DFT results

Compound; Symmetry; Case; Theory; Remark; Result; expt.
monoclinic Sb3S2; C2/m; -; r²SCAN+D4; -; "mass per unit volume 5.25 g/cm3; energy above the convex hull of competing phases 21 meV/atom"; -
orthorhombic FeNi5Al2; Pbam; pair: Al Fe; PET-OMATPES, in a cluster expansion on structures that the potential relaxed and DFT didn't; or higher; temperature at which the structure becomes fully disordered in a cluster expansion trained on machine-learning potential energies 4000 K; -
rhombohedral ordered Zr0.5Ti0.5C; R-3m; -; PBEsol; -; net magnetic moment μ 0.00 μ_B/atom; -
cubic Nb6RhPd; Pm-3; (100) surface; the study of adsorption in HSE06 (starting from r²SCAN's structures); -; CO adsorption energy (HSE06) -2.986 eV; -
rhombohedral La6NbO12; R-3; -; r²SCAN; -; "maximum atomic magnetic moment μ_max 0.15 μB; Js 0.04 T; absolute DOS spin polarization at EF 100 %; energetic preference for ferromagnetism over the lowest-lying alternative ordering 11 meV per magnetic atom"; -
Dy2MgSi2; P4/mbm; (110) surface; r²SCAN; -; E_surf 1.49 J/m²; -
monoclinic CoAsP; P2_1/c; -; r²SCAN; -; ΔHf -0.41 eV per atom; -
CaMoN2; Pnma; no spin; r²SCAN; -; V/N 12.0 Å³ per atom; -
trigonal SrPtTeO6; P312; -; r²SCAN; -; "mass per unit volume 6.56 g/cm3; energy above the convex hull of competing phases -56 meV/atom; atomisation energy per atom 4.55 eV per atom"; -
tetragonal VMo4Si3; I4/mcm; -; r²SCAN; -; average vacancy-set energy 1.88 eV; -
BaCaTi2O6; I4mm; (110) surface; G0W0 from r²SCAN, with the vacuum from r²SCAN; "from the mean of two faces 2.7 eV apart; a learned potential puts a cut that couldn't be used 0.11 J/m² lower"; "E_vac − E_VBM (G0W0, lowest-energy surface) 5.87 eV; electron affinity χ at the G_0W_0 level 1.99 eV"; -
triclinic Hf15SnO32; P1; -; r²SCAN; -; compression modulus 204 GPa; -
tetragonal CuMg31O32; P4/mmm; -; r²SCAN; -; compression modulus 162 GPa; -
orthorhombic Bi2Ga4O9; Pbam; -; HSE06; -; calculated direct gap Eg^dir 4.28 eV; band gap = 2.75 eV (powder)
hexagonal hafnium monophosphide (HfP); P-6m2; -; r²SCAN+rVV10; -; "G-modulus 98 GPa; Young's modulus 241 GPa"; -
monoclinic Ca15Bi32ZnO64; C2/m; -; r²SCAN; -; V/N 17.2 Å³ per atom; -
triclinic In2O(PO4); P-1; -; HSEsol; -; V/N 12.2 Å³ per atom; volume = 12.28 Å³/atom (diffraction)
tetragonal BaLa5Te8; I-4; temperature: 300; r²SCAN+rVV10; "without scattering by electrons; metallic, and in good metals electrons carry most of the heat; the lattice part leaves out scattering by electrons, so may be too high"; "maximum directional lattice thermal conductivity at 300 K from the Boltzmann transport equation with r2SCAN 1.02 W/m·K; lattice contribution to the thermal conductivity at 300 K (directional average, single isotope per element, r2SCAN + BTE) 1.00 W/m·K; r2SCAN phonon thermal conductivity in the a direction at 300 K from Boltzmann transport theory 0.98 W/m·K; lattice contribution to the thermal conductivity along b at 300 K (Boltzmann transport, r2SCAN meta-GGA) 0.98 W/m·K; κph ∥ c (300 K, BTE, r2SCAN) 1.02 W/m·K"; -
orthorhombic TiV2GeN; Cmcm; spin-restricted; r²SCAN; -; "mass per unit volume 6.46 g/cm3; atomisation energy per atom 5.48 eV per atom; density of states at the Fermi energy 0.719 per eV per atom"; -
tetragonal Ba5In4Bi5; P4nc; -; r²SCAN+rVV10; with most of the surface rearranged; "elongation of the crystal's equilibrium form 1; flatness of the equilibrium crystal habit 1.13; Wulff area fraction of the main facet family 29 %; mean specific surface energy of the Wulff polyhedron 0.60 J/m²; formation energy at a particle size of 5 nm -0.682 eV per atom; Wadell sphericity of the Wulff polyhedron 0.97"; -
tetragonal Zn2GeSe4; I-4; -; HSE06; -; ΔHf -0.62 eV per atom; -
monoclinic BaSr7Ta16O48; Cm; -; r²SCANh; -; V/N 13.2 Å³ per atom; -
monoclinic ZnSnBiAs; Cc; -; r²SCAN+rVV10; -; compression modulus 51 GPa; -
cubic Ti2NbZn; Fm-3m; (110) surface; r²SCAN; -; WF 4.26 eV; -